Calculated properties

According to HSE06 hybrid DFT, Ba4N2S (Fd-3m) has a V/N of 31.1 A^3/atom.
According to PBEsol+D3(BJ), Li5NBr2 (Immm) has an electron effective mass m* of 0.34 m_0.
At the r2SCAN meta-GGA level, Ti10Mn8FeRu (I4/mmm, no. 139) (remark: doubtful) shows a net spin moment of 0.34 μB/atom.
At the rVV10 level, HfPt2Se5Te (P3m1, no. 156) ((0001) biaxial strain, ε = +0.75%) shows a V/N of 24.2 A^3/atom.
At the revTPSS level, KLiSn4Cl10 (I422) (at 3 GPa) shows a direction-averaged hole mass mh (harmonic mean) of 1.006 m_0.
According to HSE06 hybrid DFT, Ti2RuNiP2 (I-42d, no. 122) has a theoretical density of 6.075 g/cc, a mean distance to the closest neighbouring atom of 2.397 angstrom, a unit-cell edge length a of 5.582 angstrom, a c of 11.14 angstrom and an avg. NN distance at the P site (10 neighbors) of 2.640 angstrom.
At the HSE06 hybrid DFT level, Y2SiMoO8 (I-4) shows a heat of formation of -3.06 eV atom⁻¹.
According to r2SCAN+rVV10, pyrite-type manganese ditelluride has a heat of formation of -0.38 eV atom⁻¹. When MnTe2 (Pa-3) is measured, the formation enthalpy is -30 kcal/mol (298 K).
According to GGA-PBEsol, K2CdTiO4 (I-4) (+1.12% shear strain between [001] and [110]) (remark: doubtful) has a direction-averaged hole mass mh (harmonic mean) of 5.748 m_0.
At the Stillinger-Weber (force field) level, CdHg2Zn2S5 (R3m, no. 160) (remark: without LO-TO splitting) shows a highest Γ-point phonon frequency of 447 cm⁻¹.
At the r2SCAN+D3(BJ) level, TiSHBr (R3m, no. 160) shows an electron effective mass m* of 1.47 m_0.
At the r2SCAN meta-GGA level, Y2ScAlN4 (I-4m2, no. 119) shows an absorption edge at α = 10 μm⁻¹ of 1.923 eV, a reflectance R at λ = 589 nm of 27.03 %, a n(589 nm) of 3.058, a k at 589 nm of 0.542, a n(193 nm) of 2.367 and a k at 193 nm of 1.381.
According to r2SCAN meta-GGA, RuCo6Ni (P4/mmm, no. 123) has a V/N of 11.3 A^3/atom.
According to GGA-PBEsol, HfZr2Pt2NiAl3 (Amm2, no. 38) has an electronic density of states near the Fermi level (within about 0.4 eV) of 0.423 states/eV per atom.
At the MVS level, PdGa2Br4Cl2 (I4/mmm, no. 139) (remark: doubtful: the gap is so narrow that the bands may be crossed or inverted) shows a computed minimum vertical band gap of 0.166 eV.
At the vdW-DF-cx level, Mg5Lu (P4/mmm, no. 123) (remark: doubtful: it includes the strain energy of another functional's geometry) shows a heat of formation of -0.01 eV atom⁻¹.
At the r2SCAN meta-GGA level, Na2SrSnSe4 (I-42m, no. 121) shows a theoretical density of 4.072 g/cc, a mean distance to the closest neighbouring atom of 2.695 angstrom, a unit-cell edge length a of 7.665 angstrom, a c of 7.888 angstrom and an avg. NN distance at the Na site (4 neighbors) of 2.830 angstrom.
At the r2SCAN meta-GGA level, In2Al4N3As3 (P3m1) (+3% shear strain between [0001] and [1-100]) shows a mean distance to the closest neighbouring atom of 2.134 angstrom, a minimum first-shell distance around In of 2.176 angstrom and a d_max from In to its first coordination shell of 2.208 angstrom.
According to rVV10, C22H2F10O2Se3 (P-1, no. 2) has a V/N of 13.1 A^3/atom.
According to rev-vdW-DF2, In3Se4 (R-3m, no. 166) has an electronic density of states near the Fermi level (within about 0.2 eV) of 0.175 states/eV per atom.
According to SG4, Ca8Pt (Fm-3m, no. 225) (remark: doubtful) has an electronic density of states near the Fermi level (within about 0.2 eV) of 0.957 states/eV per atom.
According to PET-OMat-S (machine-learned potential), CdS (Cmc21) has a V/N of 26.2 A^3/atom. In the lab, CdS (F-43m) shows a volume of 24.81 Å³/atom (diffraction).
According to GGA-PBEsol, LiBa4Bi3O12 (Im-3m, no. 229) has an absorption edge at α = 10 μm⁻¹ of 2.313 eV, a reflectance R at λ = 589 nm of 19.22 %, a n(589 nm) of 2.496, a k at 589 nm of 0.372, a n(193 nm) of 2.310 and a k at 193 nm of 1.097.
At the GGA-PBEsol level, ordered Hf0.5Zr0.5O2 (Cmmm, no. 65) (shear strain of +1.5% between the [100] and [001] directions) (remark: doubtful) shows an electron effective mass m* of 0.83 m_0.
According to r2SCAN meta-GGA, BaMg2AgSi (I4mm) (+2% biaxial strain in the (001) plane) has an ε⊥ (normal to the (001) plane) of -1.920 %.
According to r2SCAN meta-GGA, ZrPd5Ga (P4/mmm) (-1% uniaxial strain along [001]) has a computed Eg of 0.00 eV.
According to SevenNet-l3i5 (machine-learned potential), SrLaAg2Si2 (Pmma) (remark: doubtful: it relaxed to a cell whose proportions differ from the given one's by over 8%) has a lowest zone-center optical phonon frequency (negative if imaginary) of 30.17 cm⁻¹.
According to rVV10, C4H9NO4Se (Pc, no. 7) (at 4.5 GPa) has a direction-averaged hole mass mh (harmonic mean) of 1.379 m_0.
At the r2SCAN meta-GGA level, TiNb4 (I4/m, no. 87) shows an electronic density of states near the Fermi level (within about 0.2 eV) of 1.489 states/eV per atom.
At the HSE06 hybrid DFT level, MoPt2Se5Te (Cm, no. 8) shows a computed minimum vertical band gap of 0.493 eV.
At the rVV10 level, NbWMoSe6 (P3m1, no. 156) (at the lattice parameters of NbWMoS6) shows a bulk modulus K of 109 GPa.
According to rMS-RPBEl, HfCo2P2 (P-3m1, no. 164) has a heat of formation of -0.82 eV atom⁻¹.